First-principles data

When MoAg2O4 in No. 227 (geometry optimized with r2SCAN) is calculated with DD-r2SCANH with spin-orbit coupling, the calculated electronic band gap is 4.18 eV. As measured, it has an optical gap of 3.38 eV (the highest of five samples, the lowest being 3.30 eV, at an unstated temperature, by diffuse reflectance, on a powder).
We ran r2SCAN+DMFT at 600 K with a fixed double counting, paramagnetic on RhSb3 in Im-3 (on the r2SCAN structure) and found that its calculated electronic band gap is 0.00 eV.
We ran r²SCAN on palmierite-type V2Ba3O8 and found that its average volume per atom is 15.9 Å³/atom. Experimentally, it has a volume of 15.88 Å³/atom (diffraction).
When cubic perovskite NiKF3 is calculated with r2SCANh, the C33 is 175 GPa, the C44 is 40.1 GPa and the C66 is 40.1 GPa.
When InF3 in No. 167 is calculated with revPBE+D3, the calculated minimum vertical gap between the valence and conduction bands is 4.18 eV. Experimentally, InF3 (R-3c) has a band gap of 8.2 eV.
When rock-salt TmAs in No. 225 is calculated with r2SCAN0, the lattice parameter a is 5.713 angstrom. As measured, TmAs (Fm-3m) has a = 5.711 Å (diffraction).
We ran B3LYP on rock-salt NaCl and found that its average volume per atom is 23.1 Å³/atom. When it is measured, the volume is 21.99 Å³/atom (293 K, diffraction).
We ran rVV10 on SrGe2 in No. 164 and found that its average volume per atom is 26.4 Å³/atom. Experiment gives SrGe2 (P-3m1) a volume of 25.11 Å³/atom (diffraction).
When Heusler TiCo2Si is calculated with r2SCANh, the magnetic moment per atom is 0.50 μB/atom. Measurements on it find a saturation moment per atom of 0.49 μB (L2_1 Heusler, 5 K, SQUID magnetometry).
We ran r2SCAN+D4 on AlSmO3 in No. 62 and found that its ΔE_f is -3.67 eV atom⁻¹. Measurements on it find a formation enthalpy of -1790 kJ/mol, or -3.7104 eV/atom (perovskite, 298 K).
We ran BEEF-vdW, with its ensemble's spread on Na2O2 in No. 189 and found that its ΔE_f is -1.12 eV atom⁻¹. When it is measured, the formation enthalpy is -513.2 kJ/mol (hexagonal, 298 K).
When ZrI3 in No. 59 is calculated with HSE, the average volume per atom is 45.9 Å³/atom. As measured, ZrI3 (P63/mcm) has a volume of 37.78 Å³/atom (diffraction).
We ran LC-ωPBE on Tl4Ta2S11 in P-1 (on the r2SCAN+rVV10 structure) and found that its calculated minimum vertical gap between the valence and conduction bands is 6.81 eV.
We ran vdW-DF2 on Mo3Ni2O8 in No. 186 and found that its average volume per atom is 11.7 Å³/atom.
We ran PET-MAD, harmonic, on a structure that the potential relaxed and DFT didn't on BiTeI in P3m1 (remark: without LO-TO splitting) and found that its ω_max(Γ) is 150 cm-1. Experimentally, BiTeI (P3m1) has a highest zone-centre phonon of 150 cm⁻¹ (trigonal layered ambient-pressure phase, single crystal, polarised Raman spectroscopy).
We ran r²SCAN on Ag2NbS8P2 in No. 62 and found that its ΔE_f is -0.49 eV atom⁻¹.
We ran PBE+D3 on T1-Mo5Si3 and found that its magnetic moment per atom is 0.00 μB/atom.
When SnTl2S3 in No. 12 is calculated with vdW-DF3-opt2, the average volume per atom is 27.2 Å³/atom. Measurements on it find a volume of 27.15 Å³/atom (diffraction).
We ran LAK on alpha-P4S3 and found that its ΔE_f is -0.17 eV atom⁻¹. Measurements on it find a formation enthalpy of -224.6 kJ/mol (298 K).
When cubic SrF2 is calculated with HSE, the calculated minimum vertical gap between the valence and conduction bands is 9.06 eV.
When K2O2 in No. 64 is calculated with vdW-DF3-opt2, the lattice parameter a is 6.701 angstrom, the b is 6.932 angstrom and the lattice parameter c is 6.411 angstrom. As measured, it has a = 6.736, b = 7.001, c = 6.479 Å (diffraction, on the paper's own axes).
When Na2Ti3O7 in P21/m is calculated with B3LYP (remark: without LO-TO splitting), the ω_max(Γ) is 914 cm-1.
When FeLa4Sb2S10 in No. 57 is calculated with GGA-PBE, the magnetic moment per atom is 0.24 μB/atom.
We ran HSEsol on alpha-Tb and found that its lattice parameter a is 3.599 angstrom and its lattice parameter c is 5.735 angstrom. When Tb (P63/mmc) is measured, a = 3.6, c = 5.697 Å (hcp, 297 K, X-ray diffraction).